First-principles data

With hybrid DFT (HSE06), we obtain for BeCdSeTe [I212121] a calculated minimum direct band gap of 2.203 eV.
Calculations on ordered In0.4Ga0.2Al0.4N [R3m] with DSH yield a calculated minimum direct band gap of 2.272 eV.
Calculations on ordered In0.8Al0.2As [R3m] with evGW@r2SCAN yield a calculated minimum direct band gap of 0.845 eV.
With evGW0@r2SCAN, we obtain for AlB3N4 [P-4m2] (ε = +3% along [110], all other strain components zero) a calculated minimum direct band gap of 5.028 eV.
With SCAN0, we obtain for Mg2GeO4 [Imma] (at 12 GPa) a calculated minimum direct band gap of 6.298 eV. Measurements on Mg2GeO4 (spinel, Fd-3m) find an optical gap of 5.1 eV (film, spectroscopic ellipsometry).
With PBEsol+U, we obtain for ZnSiN2 [I-42d] (at 15 GPa) a calculated minimum direct band gap of 3.470 eV.
Calculations on wurtzite InAs (ε_[0001] = -0.8%, uniaxial) with SCAN0 yield a calculated minimum direct band gap of 1.378 eV. In experiments on InAs (wurtzite, P63mc), the band gap is 0.44 eV (nanostructure, 300 K, polarized photocurrent spectroscopy).
With r2SCAN+rVV10, we obtain for C2F6S [P21/m] a calculated minimum direct band gap of 5.338 eV.
With hybrid DFT (HSE06), we obtain for ordered In0.5Ga0.5P0.5As0.5 [Pmm2] (ε = -3.6% along [001], all other strain components zero) a calculated minimum direct band gap of 1.386 eV.
With B3LYP+SOC, we obtain for Al2GeTe [I-42d] (under +1.5% shear between [100] and [001]) a calculated minimum direct band gap of 2.090 eV.
Calculations on ordered Mg0.25Cd0.25Zn0.5O [I-4m2] ((001) plane strained biaxially by +2%) with DFT (LDA) yield a calculated minimum direct band gap of 2.241 eV.
Calculations on LiMgSb [P63mc] with r2SCANh yield a calculated minimum direct band gap of 2.420 eV.
Calculations on CuAlSnSe4 [I-4] ((001) plane strained biaxially by -1%) with DFT (LDA) yield a calculated minimum direct band gap of 0.387 eV.
With DD-RSH-CAM, we obtain for HfZrPtSe6 [Cm] a calculated minimum direct band gap of 1.271 eV.
With hybrid DFT (HSE06), we obtain for ordered MgS0.25Se0.5Te0.25 [P-4m2] a calculated minimum direct band gap of 3.010 eV.
With DFT-PBEsol, we obtain for Mg2Hg5S7 [R3m] (under +4.5% shear between [0001] and [1-100]) (remark: doubtful: the gap is so narrow that the bands may be crossed or inverted) a calculated minimum direct band gap of 0.062 eV.
With MS2, we obtain for Mg4TaNbN6 [Cm] (+1.6% biaxial strain in the (100) plane) a calculated minimum direct band gap of 3.211 eV.
With TASK, we obtain for Mg6ZnO7 [Immm] a calculated minimum direct band gap of 5.763 eV.
With WC, we obtain for KSrIrH6 [F-43m] a calculated minimum direct band gap of 3.153 eV.
Calculations on Sr4SnTe5 [I4/mmm] (ε_[001] = +1.5%, uniaxial) with DFT-PBEsol yield a calculated minimum direct band gap of 0.808 eV.
With WC, we obtain for AlB2P2As [I-4m2] a calculated minimum direct band gap of 0.643 eV.
With OFR2, we obtain for Rb2TaSI5 [I4mm] (in the Rb2TaSBr5 lattice) a calculated minimum direct band gap of 0.451 eV.
Calculations on MgSnBr6 [R-3] ((0001) plane strained biaxially by +3%) with evGW@r2SCAN yield a calculated minimum direct band gap of 3.471 eV.
With hybrid DFT (HSE06), we obtain for AlSnO3 [P-31m] a calculated minimum direct band gap of 3.482 eV.
Calculations on CdPbO3 [R-3] with HISS+SOC yield a calculated minimum direct band gap of 2.225 eV and a harmonic average of the effective mass of holes over crystal directions of 1.201 m_0.
With DFT (LDA), we obtain for Pb2Sn2HgS5 [Cm] a calculated minimum direct band gap of 0.546 eV.
With HSE06+D3(BJ), we obtain for BiSbSTeSe [Cm] (+2% equibiaxial strain in (100), other strain components zero) a calculated minimum direct band gap of 0.661 eV.
Calculations on AuCu2PSe4 [I-42m] (on the lattice of AgCu2PSe4) with hybrid DFT (HSE06) yield a calculated minimum direct band gap of 0.810 eV.
With QSGW, we obtain for Sc2AlN3 [I4/mmm] (ε_[001] = +0.75%, uniaxial) a calculated minimum direct band gap of 1.988 eV.
With DFT (LDA), we obtain for SiH3Br [Cmc21] a calculated minimum direct band gap of 4.281 eV.
With r2SCAN0, we obtain for Ga2AlTe3 [C2/m] (-1.2% uniaxial strain along [010]) a calculated minimum direct band gap of 2.870 eV.
With hybrid DFT (HSE06), we obtain for AgAlTe2 [I-42d] a calculated minimum direct band gap of 2.054 eV. Experimentally, AgAlTe2 (I-42d) has a band gap of 2.3 eV.